DFT results

Re₃Cu₃As₄ in R-3, rhombohedral / r²SCAN / net spin moment 0.00 μB/atom
MgPdCu₂H₄ in I-42m, tetragonal / HSE06 / computed smallest valence-to-conduction band separation at the same k-point 1.87 eV / computed band gap in the presence of spin-orbit coupling 0.82 eV / density 5.94 g/cm^3 / energy above the lowest-energy combination of other phases 66 meV atom⁻¹
Fe₇Ge in Im-3m, cubic / phonons alone in PBEsol, with the spins held in order, at 300 K / phonon contribution to the electrical resistivity at 300 K 28.96 uOhm cm / electron mean free path due to electron-phonon scattering at 300 K 4.8 nm
(1 0 1)-oriented HfAl₂Ge surface in I4/mmm, tetragonal / r²SCAN / surface energy σ 1.34 J/m²
(11-22)-oriented PaOs₃B surface in P-6m2, hexagonal / r2SCAN+rVV10 / surface energy σ 2.41 J/m²
Er₂NiH₆ in I4/mmm, tetragonal / HSE06 (remark: 4f levels left out) / computed energy band gap 0.00 eV
Gd₂FeOsB₄ in P2₁/m, monoclinic / r²SCAN / max. atomic moment 7.05 Bohr magnetons / magnetization 1.43 T / magnitude of the spin polarization at the Fermi level 21 % / energy advantage of parallel spin alignment over the best alternative arrangement -62 meV per magnetic atom
Ta₂CAs₂ in R-3m, rhombohedral / vdW-DF3-opt2 / net spin moment 0.00 μB/atom
(1 0 0)-oriented Y₄ZrRuRhN surface in Cc, monoclinic / r²SCAN / surface energy σ 1.29 J/m²
Sr₃SnI₂ in Fddd, orthorhombic / r2SCAN+rVV10 / bulk modulus B 21 GPa
BaLa2Mn4As4O2 in I4/mmm / HSE06 / computed energy band gap 1.37 eV
LiAlSiTe₄ in Pm, monoclinic / HSE06 / computed energy band gap 0.73 eV
NbBO₄ in I4₁/amd, tetragonal / r²SCAN / r2SCAN high-frequency relative permittivity 5.47
ScPo in Fm-3m / r²SCAN (remark: the magnetic order is undecided) / max. atomic moment 0.27 Bohr magnetons / magnetization 0.00 T / magnitude of the spin polarization at the Fermi level 0.00 % / energy advantage of parallel spin alignment over the best alternative arrangement -2 meV per magnetic atom
KP₃ in P1, triclinic / r²SCAN / density 1.89 g/cm^3 / energy above the lowest-energy combination of other phases 23 meV atom⁻¹ / E_coh 3.18 eV atom⁻¹
(11-21)-oriented TiAl₅ surface in P6₃22, hexagonal / r²SCAN / surface energy σ 1.27 J/m²
HT-LiCoO₂, temperature: 300 / r2SCAN+U / phonon thermal conductivity κ_ph in the direction where it is highest, from the Boltzmann equation with r2SCAN+U at 300 K 41.03 W m-1 K-1 / average lattice thermal conductivity of the isotopically pure crystal at 300 K (BTE, r2SCAN+U) 30.54 W m-1 K-1 / r2SCAN+U BTE 4ph share of heat-carrying phonon scattering at T = 300 K 15.8 % / mean free path at which the normalized cumulative κ_ph reaches 0.5 at 300 K in r²SCAN+U BTE calculations 28.7 nm / lattice thermal conductivity along the a axis at 300 K from the Boltzmann transport equation with r2SCAN+U 41.03 W m-1 K-1 / lattice thermal conductivity along the b axis at 300 K (BTE, r2SCAN+U) 41.03 W m-1 K-1; vs experiment: thermal conductivity 4 W/(m K) (polycrystal, 280 K, steady-state)
CaZr2N3 in P-3m1, (10-12) surface / r²SCAN / surface energy σ 1.27 J/m²
Ag₂InAlTe₄ in Pc, monoclinic / r²SCAN / heat of formation -0.40 eV atom⁻¹
Ca₄LuO(BO₃)₃ in Cm, monoclinic / r²SCAN / computed energy band gap 5.13 eV
Pb₂Cu₃InO₇ in Pmmm, orthorhombic / r²SCAN / heat of formation -0.97 eV atom⁻¹
La₂Si₂As₂P₃H in P2₁, monoclinic, temperature: 300 / r²SCAN / κ_ph ∥ c (300 K, BTE, r2SCAN) 2.32 W m-1 K-1
LaZn₂NbN₄ in P3₁21, trigonal / r²SCAN / shear modulus μ 63 GPa / Young's modulus 164 GPa
Be₂TiGeN₄ in Pmn2₁, orthorhombic, temperature: 300, grain: 20 / Boltzmann equation in PET-MAD, on a structure that the potential relaxed and DFT didn't / mean LTC in 20 nm grains at 300 K from Boltzmann transport calculations using a machine-learned force field 8.81 W m-1 K-1